crystal	space group	system	theory	mean atomic volume [Å3/atom]	experimental value
BaZnSi	#194	-	DFT (PBEsol)	25.9	volume 26.90 Å³/atom (diffraction)
V₆CrRu	#65	at 20 GPa	r2SCAN meta-GGA	12.0	-
TiO2	Fd-3m	-	BEEF-vdW	24.9	TiO2 (P42/mnm): volume 10.40 Å³/atom (diffraction)
Cu2HgPbSe2Te2	C2	-	r2SCAN meta-GGA	28.3	-